Calculated properties

formula  space group  system  functional  remark  result  expt.
ordered ZnSe0.5Te0.5  P3m1, no. 156  -1.5% biaxial strain parallel to (11-20)  PET-MAD-S 1.6 (machine-learned potential)  -  volume 25.2 Å³/atom  -
Ti4GeC3  P-43m, no. 215  -  vdW-DF-cx  doubtful: it includes the strain energy of another functional's geometry  formation energy per atom 0.02 eV per atom  -
HfTi2NbN4  P4mm, no. 99  +1.5% (100) biaxial strain, out-of-plane dimension fixed  DFT (PBEsol)  -  avg. NN distance rNN 2.128 angstrom; shortest Ti nearest-neighbour distance 2.045 angstrom; distance from Ti to its farthest first-shell neighbor 2.259 angstrom  -
MnCoIn2  Fm-3m, no. 225  at 3 gigapascals  DFT (PBE)  -  lattice parameter a 6.365 angstrom; ρ 8.849 g/cm^3; avg. NN distance rNN 2.756 angstrom; average distance from the Co site to its 8 nearest neighbors 2.756 angstrom  -
Al  Fm-3m  started as fcc  r²SCAN+rVV10  -  C44 46.35 GPa  C44 28.5 GPa (single crystal, 293 K, ultrasonic)
GaB3SbN3  R3m, no. 160  -  PET-OMat-S (machine-learned potential)  -  shear modulus (VRH average) 36.46 GPa; VRH-averaged elastic modulus E 94.14 GPa; C11 265.3 GPa; C12 71.46 GPa; C13 46.61 GPa; C33 49.14 GPa  -
ScAlO3  R3c  -0.8% biaxial strain in the (0001) plane  DFT-LDA  -  total energy per atom referenced to zero strain 2.041 meV/atom; average in-plane stress (σxx + σyy)/2 (tensile > 0) -4.150 GPa  -
FeCr2Se4  C2/m  +3% biaxial strain in the (010) plane  DFT (r2SCAN)  -  calculated bandgap 0.00 eV  -
W3HfO8  P2/m, no. 10  -  DFT (r2SCAN)  -  volume 11.5 Å³/atom  -
Co2NiCu  Pmm2, no. 25  -1.2% biaxial strain parallel to (001)  DFT (PBE)  -  density of states N(E) averaged over approximately EF ± 0.2 eV 1.002 states/eV per atom; mean magnitude of the group velocity on the Fermi surface 2.662 10⁵ m/s; spin polarization near the Fermi level -68.72 %; highest spin moment of any atom 1.671 μB  -
delafossite AgInO2  R-3m  -  PET-MAD-S 1.6 (machine-learned potential)  -  volume 14.7 Å³/atom  volume 14.63 Å³/atom (diffraction)
LaMn2Rh  Ama2  -  DFT (PBE)  -  highest spin moment of any atom 3.310 μB  -
B2S3  R-3c, no. 167  -  vdW-DF  -  volume 19.7 Å³/atom  B2S3 (P21/c): volume 20.04 Å³/atom (diffraction)
HfMoN2  P-6m2, no. 187  -  optB88-vdW  -  volume 10.9 Å³/atom  -
ordered Cd0.25Zn0.75O  Cm, no. 8  at 12 gigapascals  HSE06@PBE  -  calculated smallest direct gap 2.013 eV  Cd0.25Zn0.75O (alloy, P63mc): band gap 2.46 eV (film, near-band-edge luminescence)
AgCoO2  R-3m, no. 166  -  SevenNet-0 (machine-learned potential)  -  volume 10.9 Å³/atom  -
Zr2GeSiS2  P-4m2  -0.8% biaxial strain in the (001) plane  DFT (PBEsol)  -  strain perpendicular to the (001) plane 0.478 %  -
TaAl  P-6m2  -  DFT (PBE)  doubtful: it includes the strain energy of another functional's geometry  formation energy per atom -0.18 eV per atom  TaAl (phase not stated): formation enthalpy -19.2 kcal/mol (298 K)
SnS2  -  2D sheet  DFT (PBEsol)  -  VBM depth below vacuum 6.76 eV  -
one-dimensional long-period superstructure PdCu3  P4/mmm, no. 123  -  vdW-DF-C09  -  density of states N(E) averaged over approximately EF ± 0.4 eV 0.284 states/eV per atom  -
V3O5F  Pc  -  PBE+U  -  volume 10.8 Å³/atom  -
CdSn3O4  -  2D sheet, in-plane uniaxial ε = +1%, ⊥ shortest lattice translation  HSE06@PBE  doubtful  VBM depth below vacuum 5.11 eV  -
K2TaNbO6  Fm-3m, no. 225  -  DFT (PBE)  -  formation energy per atom -2.59 eV per atom  -
ilmenite-type MgSnO3  R-3, no. 148  -  DFT-LDA  -  volume 11.0 Å³/atom  -